First-principles data

MACE-MPA-0 (machine-learned potential) run on YPdGe₂ in R-3m finished: E_f = -0.72 eV atom⁻¹
PBEsol run on Si₅C in P3m1, -0.8% (0001) biaxial strain finished: frequency of the lowest Γ-point optical mode (negative values denote imaginary frequencies) = 95.02 cm^-1
r2SCAN run on InGa2Sb2As in Imm2 finished: calculated minimum direct band gap = 0.289 eV
PBEsol run on SrO₂ in Cmcm, uniaxially strained by +1.5% along [001] finished: average volume per atom = 17.2 A^3/atom; vs measured: unstrained SrO2 (I4/mmm): volume 13.76 Å³/atom (diffraction)
PET-MAD-S 1.6 (machine-learned potential) run on Fr₂ZnF₄ in I4/mmm finished: Hill shear modulus = 15.47 GPa, modulus of elasticity (Hill average) = 40.17 GPa, single-crystal elastic constant C11 = 63.97 GPa, single-crystal elastic constant C12 = 28.33 GPa, single-crystal elastic constant C13 = 19.92 GPa, single-crystal elastic constant C33 = 42.98 GPa
SCAN0 run on BaBi₂O₆ in P-31m, in the SrBi₂O₆ lattice finished: calculated band-gap energy = 3.73 eV; vs measured: unstrained BaBi2O6 (P-31m): optical gap 1.93 eV (diffuse reflectance)
HSE06 run on Mg2C3 in Pnnm finished: average volume per atom = 12.5 A^3/atom
SevenNet-0 (machine-learned potential) run on NbPdSi in P6₃/mmc finished: frequency of the lowest Γ-point optical mode (negative values denote imaginary frequencies) = 33.45 cm^-1
HSE06 run on Cd₅S₂Te₃ in Imm2 finished: calculated minimum direct band gap = 1.196 eV
r2SCAN run on Sn₂Si₃Se₆ in C2 finished: E_f = -0.14 eV atom⁻¹
r2SCAN run on Nb4Ru3Mo2 in P-3m1 (remark: doubtful: the average over energy may be far from the value at the Fermi level itself, and can even change the other way) finished: density of electronic states g(E) within roughly 0.2 eV on either side of the Fermi level = 0.890 states/eV per atom
LMBJ run on Ba5SeS3Te in Cm (remark: doubtful) finished: hole effective mass m_h* harmonically averaged over directions = 0.749 m₀